Calculated properties

Si (space group Ia-3)
functional: GFN1-xTB (tight binding)
G_Hill: 42.02 GPa
VRH-averaged elastic modulus E: 105.3 GPa
energy per atom referenced to the C2/m structure: 77.65 meV per atom
isotropic Poisson ratio (VRH): 0.253
hardness (Vickers, empirical estimate): 6.345 GPa
isotropic aggregate V_P: 7.408 km s⁻¹
observed: Si (Fd-3m): Young's modulus = 162 GPa, Vickers hardness = 12 GPa, longitudinal speed of sound = 8.47 km/s; Si (diamond, Fd-3m): shear modulus = 67 GPa (298 K, in the (111) plane); Si (phase not stated): Poisson's ratio = 0.22 (single crystal, listed for {111} silicon)

SnPbO3 (space group Amm2), under uniaxial strain of -3% in the [001] direction
functional: MACE-MPA-0 (machine-learned potential)
volume: 14.1 Å3/atom
observed: unstrained SnPbO3 (Fd-3m): volume = 15.39 Å³/atom (diffraction)

ZrAlLaO5 (space group Amm2), under 6 GPa pressure
functional: PBEsol
volume: 14.5 Å3/atom

Al10Ni3Rh2 (space group P4/mmm)
functional: PBEsol
a: 4.170 angstrom
lattice parameter c: 13.45 angstrom
mass density: 4.627 g/cm3
average nearest-neighbour interatomic distance: 2.474 angstrom
shortest bond length from Ni to its first coordination sphere: 2.448 angstrom
longest center-to-vertex distance in the Ni coordination polyhedron: 2.707 angstrom

ZnPbI4 (space group P3m1)
functional: PBEsol+D3
enthalpy of formation: -0.95 eV atom⁻¹

AlCuTe2 (space group P3m1), +0.5% biaxial strain parallel to (0001)
functional: LDA
remark: without LO-TO splitting
highest phonon wavenumber at q = 0 (without LO–TO splitting): 346 cm-1

Li2MgMnPd4 (space group R-3m)
functional: PET-OMat-S (machine-learned potential)
lowest zone-center optical phonon frequency (negative if imaginary): 77.30 cm-1

NbVO4 (space group I-4m2), under uniaxial strain of -2.25% in the [001] direction
functional: PET-OMat-S (machine-learned potential)
volume: 12.8 Å3/atom

Au5Na (space group P6/mmm)
functional: r2SCAN
mass density: 13.59 g/cm3
average nearest-neighbour interatomic distance: 2.863 angstrom
a: 5.580 angstrom
lattice parameter c: 4.567 angstrom
average nearest-neighbor distance at the 18-coordinate Na site: 3.477 angstrom

HfZrGe2 (space group Pmmn)
functional: WC
volume: 18.7 Å3/atom

Ca3V2O7 (space group Cmc21)
functional: r2SCAN
net spin moment: 0.00 Bohr magnetons per atom

In2BSb3 (space group Imm2), under uniaxial strain of +2.4% in the [001] direction
functional: r2SCAN
volume: 28.9 Å3/atom

Zn4CdMgO6 (space group P2/m), +1.6% (001) biaxial strain, out-of-plane dimension fixed
functional: HSE06@PBE
theoretical lowest direct bandgap: 2.536 eV

Zn2STe (space group P3m1)
functional: PBEsol0
theoretical lowest direct bandgap: 1.554 eV

γ-AlTi (space group P4/mmm), -2.4% biaxial strain parallel to (100)
functional: MEAM (force field)
volume: 16.2 Å3/atom

HgCdSSe (space group P3m1), under uniaxial strain of -0.75% in the [11-20] direction
functional: PBE
mean ε_trans: 0.267 %

LaB6 (space group Pm-3m)
functional: PBEsol
mass density: 4.797 g/cm3
average nearest-neighbour interatomic distance: 1.848 angstrom
a: 4.132 angstrom
average nearest-neighbor distance at the 24-coordinate La site: 3.036 angstrom
observed: density = 4.6 g/cm³, a = 4.157 Å (cubic hexaboride, 300 K, powder XRD)

Fe2CoMn (space group C2/m), [100], [010] shear strain component = +3.38%
functional: PBEsol
remark: doubtful
average nearest-neighbour interatomic distance: 2.416 angstrom
shortest bond length from Co to its first coordination sphere: 2.418 angstrom
longest center-to-vertex distance in the Co coordination polyhedron: 2.480 angstrom

IrRu (space group Cmmm)
functional: PBE
remark: doubtful: it includes the strain energy of another functional's geometry
enthalpy of formation: 0.43 eV atom⁻¹

ordered TiSi0.5Ge0.5 (space group Pmmm), +1.5% (001) biaxial strain, out-of-plane dimension fixed
functional: PBEsol
average nearest-neighbour interatomic distance: 2.657 angstrom
shortest bond length from Si to its first coordination sphere: 2.657 angstrom
longest center-to-vertex distance in the Si coordination polyhedron: 2.896 angstrom

AlNaK2As2 (space group Ibam)
functional: PBE
bulk modulus K: 22 GPa

TiTa4NbC6 (space group P3m1), +2.4% uniaxial strain along [0001]
functional: PET-OMat-S (machine-learned potential)
volume: 11.2 Å3/atom

layered hexagonal AlN, +0.75% biaxial strain parallel to (10-10)
functional: HSE06@PBE
theoretical lowest direct bandgap: 4.426 eV
observed: AlN (F-43m): smallest direct gap = 5.93 eV (film, spectroscopic ellipsometry)

RuCaO3 (space group Cmcm)
functional: LDA
DOS within ~0.2 eV of E_F: 0.722 states/eV per atom